First-principles data

Calculations on the (100) facet of rutile SnO2 (space group P4_2/mnm, tetragonal) (film thickness 4.8 Å) with HSE06@PBE yield a valence band maximum below the vacuum level of 9.34 eV. As measured, SnO2 (rutile, P42/mnm) has an ionisation energy of 8.5 eV. With SCAN, we obtain for an ultrathin sheet of Mo2TeS3 a valence band maximum below the vacuum level of 5.57 eV. With PBEsol, we obtain for the (010) facet of Ge3STe2 (space group Cm, monoclinic) (film thickness 8.1 Å) a valence band maximum below the vacuum level of 4.81 eV. Calculations on the (100) facet of Zn3SSe2 (space group Cmc2_1, orthorhombic) (film thickness 5.9 Å) with r2SCAN yield a valence band maximum below the vacuum level of 6.35 eV. With WC, we obtain for the (110) facet of zinc-blende SiGe (9.8 Å film with H-terminated surfaces) a valence band maximum below the vacuum level of 4.21 eV. Calculations on an ultrathin sheet of SnPtS2Se2 (space group Pm, monoclinic) (2L) with HSE06@PBE (remark: doubtful) yield a valence band maximum below the vacuum level of 6.48 eV. With vdW-DF-cx, we obtain for the (110) facet of AgPS3 (space group C2/m, monoclinic) (film thickness 22.6 Å) a valence band maximum below the vacuum level of 5.50 eV. Calculations on the (11-20) facet of In2AlPAs2 (space group P3m1, trigonal) (film thickness 8.4 Å) with revPBE yield a valence band maximum below the vacuum level of 5.09 eV. Calculations on a slab cut parallel to the (110) plane of LiZnN (about 10 Å thick, with indium in place of the outermost lithium) with rVV10 yield a valence band maximum below the vacuum level of 4.33 eV. With PBE+D3, we obtain for the (010) facet of MgZn3O4 (space group Amm2, orthorhombic) (film thickness 11.9 Å) a valence band maximum below the vacuum level of 5.91 eV. Calculations on the (11-20) facet of ScInAl2N4 (space group P3m1, trigonal) (film thickness 8.3 Å) with PBE yield a valence band maximum below the vacuum level of 4.75 eV. With PBEsol, we obtain for a slab cut parallel to the (10-10) plane of ZnS (≈13-Å-thick layer) a valence band maximum below the vacuum level of 6.10 eV. With PBE, we obtain for the (100) facet of Sc2InN3 (space group C2/m, monoclinic) (film thickness 6.8 Å) a valence band maximum below the vacuum level of 3.88 eV. With HSE06@PBE, we obtain for the (11-20) surface of CdZnSe2 (space group R3m) (4.2 Å film) a valence band maximum below the vacuum level of 6.46 eV. Calculations on the (110) facet of clausthalite (PbSe) (film thickness 11.0 Å) with HSE06 yield a valence band maximum below the vacuum level of 4.73 eV. Calculations on the (110) facet of MgO (space group Fm-3m, cubic) (film thickness 6.0 Å) with r2SCAN yield a valence band maximum below the vacuum level of 4.91 eV. As measured, MgO (Fm-3m) has an ionisation energy of 6.7 eV (MIES). With LDA, we obtain for the (100) facet of GeSiO4 (space group P2_1, monoclinic) (film thickness 4.3 Å) a valence band maximum below the vacuum level of 8.64 eV. Calculations on the (0001) facet of quartz (SiO2) (space group P3_221, trigonal) (film thickness 10.9 Å) with RPBE yield a valence band maximum below the vacuum level of 8.25 eV. In experiments on SiO2 (amorphous), the ionisation energy is 9.4 eV. With PBE+D3(BJ), we obtain for the (11-20) surface of GaBAsSb (space group R3m) (7.7 Å film) a valence band maximum below the vacuum level of 4.83 eV. With PBEsol, we obtain for the (010) facet of Rb2K3Cl5 (space group C2/m, monoclinic) (film thickness 8.0 Å) a valence band maximum below the vacuum level of 5.48 eV. With vdW-DF, we obtain for the (110) facet of zinc-blende SiC (13.9 Å film with H-terminated surfaces) a valence band maximum below the vacuum level of 5.37 eV. With PBE, we obtain for the (010) facet of Mg2Cd3SeTe4 (space group Cm, monoclinic) (film thickness 9.2 Å) a valence band maximum below the vacuum level of 5.60 eV. Calculations on an ultrathin sheet of SnPbSSe with PBEsol yield a valence band maximum below the vacuum level of 4.24 eV. Calculations on the (11-20) facet of PbSiGe2 (space group P3m1, trigonal) (film thickness 10.4 Å) with r2SCAN yield a valence band maximum below the vacuum level of 4.80 eV.